First-principles data

Within PBEsol+D3(BJ), SiC (space group #156) (under biaxial strain of +2.4% in the (10-10) plane, other dimensions fixed) is found to have a calculated energy gap of 1.4 eV. Measurements on unstrained SiC (4H, P63mc) find a band gap of 3.26 eV (indirect).
Within r2SCAN+rVV10, Bi2HfSrSb4 (space group #123) (at a pressure of 1 GPa) (remark: doubtful: the k-mesh, or the interpolation on it, may be too coarse) is found to have a total DOS at the Fermi energy of 0.691 states/eV per atom.
Within PBEsol, Pd3Co11 (space group #156) ((0001)-plane biaxial strain: +1.2%) is found to have a strain perpendicular to the (0001) plane of -0.759 %.
NbVO4 (space group I41md) (on the lattice of TiVO4) was studied in r2SCAN, where its electronic density of states near the Fermi level (within about 0.4 eV) equals 0.251 states/eV per atom, its spin polarization around the Fermi energy equals 90.30 % and its maximum site-projected spin moment equals 1.666 μB.
Within LDA, SnPtSe4 (space group P-3m1) (+1% uniaxial strain along [11-20]) is found to have an electronic density of states near the Fermi level (within about 0.2 eV) of 0.202 states/eV per atom.
Within PBEsol, TaTi (space group #65) is found to have an E_f of 0.1 eV atom⁻¹.
Within r2SCAN, AgSbTeSe (space group #160) (remark: doubtful) is found to have an electronic density of states near the Fermi level (within about 0.2 eV) of 0.080 states/eV per atom.
VTaO5 (space group #11) (-3% [100] uniaxial strain) was studied in HSEsol, where its calculated smallest valence-to-conduction band gap at the same k-point equals 3.122 eV.
Zn3NCl3 (space group #221) was studied in r2SCAN, where its calculated energy gap equals 0.4 eV.
Within r2SCAN, In3Cu5O4 (space group Cm) (at 3 GPa) (remark: doubtful) is found to have an electronic density of states near the Fermi level (within about 0.4 eV) of 0.173 states/eV per atom.
Within vdW-DF-cx, GaIn3As4 (space group #215) (+1.6% [111] uniaxial strain) is found to have a cell volume per atom of 28 Å3/atom.
Within PBEsol, ZrHfN2 (space group #187) (-1.5% [1-100] uniaxial strain) is found to have an electronic density of states near the Fermi level (within about 0.2 eV) of 0.262 states/eV per atom, an energy relative to the unstrained structure of 3.883 meV/atom and an applied uniaxial stress (σ > 0 for tension) of -7.085 GPa.
Within PBEsol, Hg-1223 (Cu3Ca2Ba2HgO8) ((100)-plane biaxial strain: +0.75%) is found to have an electronic density of states near the Fermi level (within about 0.4 eV) of 0.149 states/eV per atom, an energy relative to the unstrained structure of 0.700 meV/atom and a mean biaxial stress (tension positive) of 1.214 GPa.
Within PBEsol, AlB4N5 (space group #160) ((10-10)-plane biaxial strain: -1%) is found to have a cell volume per atom of 7 Å3/atom.
Mo3NbN4 (space group #187) (under biaxial strain of +2% in the (10-10) plane, other dimensions fixed) was studied in PBEsol, where its electronic density of states near the Fermi level (within about 0.2 eV) equals 0.362 states/eV per atom, its energy relative to the unstrained structure equals 21.41 meV/atom and its mean biaxial stress (tension positive) equals 16.66 GPa.
GaAlAsSb (space group Pm) was studied in PBE, where its cell volume per atom equals 27 Å3/atom.
Within CHGNet 0.3.0 (machine-learned potential), ZnMg (space group #51) is found to have a frequency of the lowest Γ-point optical mode (negative values denote imaginary frequencies) of 36.18 cm⁻¹.
Within LAK, PtRhW6 (space group #123) ((001)-plane biaxial strain: +1%) is found to have an electronic density of states near the Fermi level (within about 0.2 eV) of 0.790 states/eV per atom.
Within PBE+D3(BJ), Sn5CdO6 (space group #25) ((001)-plane biaxial strain: -1.5%) is found to have a longest O bond length in the first coordination shell of 2.732 Å and a strain perpendicular to the (001) plane of 0.646 %.
SbFeO3 (space group #160) (+0.75% [0001] uniaxial strain) was studied in r2SCAN, where its magnetization M equals 0.0 Bohr magnetons per atom.
Within SevenNet-0 (machine-learned potential), Ti2ZrGeO8 (space group #2) is found to have an E_f of -2.7 eV atom⁻¹.
Within PBE, orthorhombic CrB is found to have an electronic density of states near the Fermi level (within about 0.2 eV) of 0.661 states/eV per atom and an avg. Fermi velocity vF of 3.403 10⁵ m/s.
ZnCo (space group #187) was studied in revPBE, where its magnetization M equals 0.7 Bohr magnetons per atom.
BaPbHf2O6 (space group P4/mmm) was studied in GW (G0W0@PBE), where its calculated energy gap equals 4.1 eV.
GeSi4C5 (space group Cm) (+4.5% biaxial strain in the (100) plane) was studied in PET-OMat-S (machine-learned potential), where its energy relative to the unstrained structure equals 45.78 meV/atom and its mean biaxial stress (tension positive) equals 14.08 GPa.
Within PBE0, Ga3InP4 (space group #115) is found to have a calculated energy gap of 2.9 eV.
Within PBE+D3(BJ), Bi4S3Te3 (space group #8) is found to have an effective mass of electrons of 0.27 m_e.
Within rSCAN, InSc4N5 (space group #166) (under biaxial strain of +2% in the (0001) plane, other dimensions fixed) is found to have a calculated smallest valence-to-conduction band gap at the same k-point of 1.889 eV.
Within GW (G0W0@PBEsol), β-InSe (space group P63/mmc) is found to have a calculated energy gap of 1.0 eV. Experimentally, it has a band gap of 1.28 eV.
KRbO8Br2 (space group #160) was studied in PBE+D3(BJ), where its theoretical density equals 2.761 g/cm3, its average nearest-neighbor distance ⟨dNN⟩ equals 1.922 Å, its lattice parameter a equals 5.597 Å, its cell parameter along the c axis equals 27.43 Å and its K-site bond length averaged over the 3 nearest neighbours equals 3.248 Å.
A 2D slab of WSSe (strained +2.4% along both in-plane axes) was studied in PBEsol, where its average nearest-neighbor distance ⟨dNN⟩ equals 2.459 Å, its vertical distance between the top and bottom atoms equals 3.187 Å, its shortest center-to-vertex distance in the Se coordination polyhedron equals 2.534 Å and its longest Se bond length in the first coordination shell equals 2.534 Å.
Within PBEsol, L12 FeNi3 (at a pressure of 5 GPa) is found to have a lattice parameter a of 3.462 Å, a theoretical density of 9.280 g/cm3, an average nearest-neighbor distance ⟨dNN⟩ of 2.448 Å, a shortest center-to-vertex distance in the Ni coordination polyhedron of 2.448 Å, a longest Ni bond length in the first coordination shell of 2.448 Å and a change in cell volume of -2.096 %. When FeNi3 (Cu3Au (L1_2) type, Pm-3m) at ambient pressure is measured, a = 3.552 Å (ordered state).